Calculations on Sn substituting for Ga (3-fold site) in LuCoGa5 [P4/mmm] (1 in 20) with DFT (PBE) yield a ΔE_sub of 0.67 eV. With LAK, we obtain for a (100) slab of TiSiO₄ (titanium orthosilicate) [Cmmm] (12.5 Å thick film) an ionization potential of 8.04 eV. In the lab, bulk CdCl2 (R-3m) shows a band gap of 6.4 eV (single crystal, near-normal-incidence reflectance). With DFT (PBE), we obtain for a two-dimensional crystal of CdCl₂ (cadmium chloride) [R-3m] (3-layer slab) a calculated lowest direct band-gap energy E_dir of 3.699 eV. Calculations on the (110) surface of vacancy-ordered double perovskite Cs2PbCl6 [Fm-3m] (15.3 Å film) with DFT (PBE) yield a mean nearest-neighbour distance of 2.819 angstrom, a geometric slab thickness excluding atomic radii of 14.97 angstrom and a shortest interatomic distance of 2.541 angstrom. With DFT (PBEsol), we obtain for a sheet of WSSe a cell length a of 3.207 angstrom and a thickness d from the bottommost to the topmost atom of 3.243 angstrom. In the lab, KNbO3 (orthorhombic perovskite, Amm2) shows a formation enthalpy of -1336 kJ/mol (powder, 298 K, oxide melt solution calorimetry with thermochemical cycle). With SevenNet-0 (machine-learned potential), we obtain for cubic perovskite potassium niobate a formation enthalpy of -2.47 eV/atom. Calculations on neutral Liᵢ in AgI (silver iodide) [I-4m2] (32-atom simulation cell, +3% equibiaxial strain parallel to (001)) with DFT (PBE) (remark: doubtful: the moment doesn't fit the electron count, so bands are partly filled on this k-mesh) yield a net spin magnetization integrated over the cell of 0.750 μB and a maximum local spin moment of 0.117 μB. Calculations on neutral Auᵢ in AuInO₂ [R-3m] (28-atom supercell, elemental reference states) with DFT-LDA (remark: doubtful: it includes the strain energy of another functional's geometry) yield an E_f of 2.11 eV. With DFT-LDA, we obtain for Br(Te) in SnSiTe [P4/nmm] (sublattice concentration 1/8) (remark: doubtful: it includes the strain energy of another functional's geometry) a ΔE_sub of -1.21 eV. With DFT (PBEsol), we obtain for Sc₃RuC₄ [Immm] a formation enthalpy of -0.56 eV/atom. Experimentally, Al2O3 (phase not stated) has an electron affinity of 1.92 eV. With WC, we obtain for a (100) slab of θ-alumina (17.4 Å thick film) an E_vac − E_CBM of 2.79 eV. With PBE+D3(BJ), we obtain for SnNbVS₆ [Cm] a cell length a of 12.76 angstrom, a b-axis lattice constant of 3.406 angstrom, a lattice constant c of 8.215 angstrom, a calculated density of 4.362 g/cc, a mean nearest-neighbour distance of 2.423 angstrom and a lattice angle β of the conventional cell of 104.0 deg. Experimentally, BN (F-43m) has a volume of 5.91 Å³/atom (diffraction). Calculations on zinc-blende boron nitride with DFT (PBEsol) yield a mean atomic volume of 5.9 Å3/atom. With rSCAN, we obtain for Al4AsP3 [P-43m] (remark: doubtful: it includes the strain energy of another functional's geometry) a formation enthalpy of -0.74 eV/atom. With rev-vdW-DF2, we obtain for a sheet of MgIn2Se4 [R-3m] (2 layers) an ionization potential of 5.50 eV. Calculations on the (001) surface of CaBi2 [Cmcm] (9.1 Å film) with AM05 yield a specific surface energy of 0.58 J/m2. With DFT (PBEsol), we obtain for Nb₂CAs MAX phase [P6₃/mmc] an average DOS within approximately ±0.4 eV of the Fermi level of 0.350 states/eV per atom. Calculations on a sheet of VPt3Se8 [P-3m1] (1 layer) with PET-OMat-S (machine-learned potential) (remark: doubtful: it includes the strain energy of another functional's geometry) yield a formation enthalpy of -0.40 eV/atom. With PBE+D3(BJ), we obtain for a sheet of BiSbSeTe2 [R3m] (3 layers) a mean nearest-neighbour distance of 2.977 angstrom, a thickness d from the bottommost to the topmost atom of 26.95 angstrom and a mean interlayer distance of 9.818 angstrom. Calculations on the (11-20) surface of EuAl2Si2 [P-3m1] (6.3 Å film) with DFT (PBE) yield a specific surface energy of 0.98 J/m2. As measured, bulk Ta2O5 (Amm2) has a band gap of 4.0 eV (powder, diffuse reflectance). Calculations on a (010) slab of Ta₂O₅ (tantalum pentoxide) [Cmmm] (6.6 Å thick film) with HSE06@PBE yield a calculated lowest direct band-gap energy E_dir of 4.801 eV. With DFT (PBEsol), we obtain for a (11-20) slab of Ga₂AsSb [P3m1] (8.3 Å thick film) an ionization potential of 4.97 eV. Experiment gives SiO2 (amorphous) an ionisation energy of 9.4 eV. With DFT-LDA, we obtain for the (001) surface of alpha-cristobalite SiO2 [P41212] (6.9 Å film) an ionization potential of 8.15 eV. With PBE+D3(BJ), we obtain for a two-dimensional crystal of Ta₂S₅ [C2/m] (2-layer slab) a mean nearest-neighbour distance of 2.403 angstrom, a thickness d from the bottommost to the topmost atom of 10.15 angstrom and a mean interlayer distance of 5.549 angstrom.